Calculated properties

| Crystal | Symmetry | Case | Theory | Remark | Magnetic moment per atom [Bohr magnetons per atom] | observed |
|---|---|---|---|---|---|---|
| Rb2NiBr5 | I4mm | (100) surface, 14.9 Å film | DFT (r2SCAN) | - | 0.12 | - |
| Fe2Co5Ge | Pbam, No. 55 | - | DFT (r2SCAN) | doubtful: it relaxed to a cell whose proportions differ from the given one's by over 8% | 1.72 | - |
| hematite (diiron trioxide) | - | (11-20)-oriented surface, t_film = 9.4 Å | HSEsol | - | 1.80 | - |
| Rh3CoGa4 (110) | P4/mmm, No. 123 | t_film = 4.2 Å | DFT (PBEsol) | - | 0.15 | - |
| YbRu2Si2 | - | (100)-oriented slab, about 8 Å thick, with iron in place of the outermost ruthenium | DFT (PBEsol) | - | 0.43 | - |
| Ti3FeCo2 | P4/mmm, No. 123 | - | DFT (r2SCAN) | doubtful | 0.30 | - |
| Y2Ni2Se | R-3m, No. 166 | - | DFT-LDA | - | 0.00 | - |
| NiAsO4 (100) | I4_1md, No. 109 | t_film = 9.3 Å | r2SCAN+rVV10 | - | 0.17 | - |
| double perovskite Ca2FeReO6 | - | - | DFT-LDA | doubtful | 0.30 | saturation moment per atom 0.22 μB (double perovskite, 4.2 K, at 5 T) |
| AgCuF3 (001) | Pnma, No. 62 | t_film = 8.3 Å | DFT (PBEsol) | doubtful | 0.07 | - |
| PuRu2Si2 (100) | I4/mmm, No. 139 | t_film = 4.1 Å | DFT-LDA | - | 0.97 | - |
| Co6Pd (100) | I4/mmm, No. 139 | t_film = 6.3 Å | DFT (r2SCAN) | - | 1.70 | - |
| ScHfIrCo (110) | F-43m, No. 216 | t_film = 9.0 Å | DFT-LDA | - | 0.02 | - |
| Pt2NiCu3 | - | (001)-oriented slab, film thickness ~11 Å, plane indexed on the ordered lattice, Ru replacing the outermost Cu atoms | DFT (r2SCAN) | - | 0.59 | - |
| zircon-type gadolinium chromate(V) | - | - | DFT (r2SCAN) | - | 1.33 | saturation moment per atom 1.312 μB (powder, 4 K, SQUID magnetometry at 9 T) |
| UPtIn (10-10) | P-62m, No. 189 | t_film = 12.6 Å | DFT (PBEsol) | - | 0.77 | - |
| BaNiF4 | Cmc21 | (010) surface, 7.2 Å film | DFT (r2SCAN) | - | 0.33 | - |
| Ni5Si | - | (010)-oriented slab, about 11 Å thick, with platinum in place of the outermost nickel | MS1 | - | 0.32 | - |
| VSn3SSe7 | Cm, No. 8 | nanosheet, 2-layer-thick film | r2SCAN+D3(BJ) | - | 0.07 | - |
| Tl2MnSnCl6 (11-20) | R-3, No. 148 | t_film = 11.1 Å | DFT-LDA | not the ground state | 0.50 | - |
| FeNiTi2O6 | R3 | - | r2SCAN+rVV10 | - | 0.60 | - |
| YFe4Sn6 | I-42m, No. 121 | - | BEEF-vdW | - | 0.73 | - |
| FeZn2 | I4_1/amd, No. 141 | - | HSEsol | - | 0.91 | - |
| VHf2Se6 | P-31m, No. 162 | - | r2SCAN+rVV10 | - | 0.13 | - |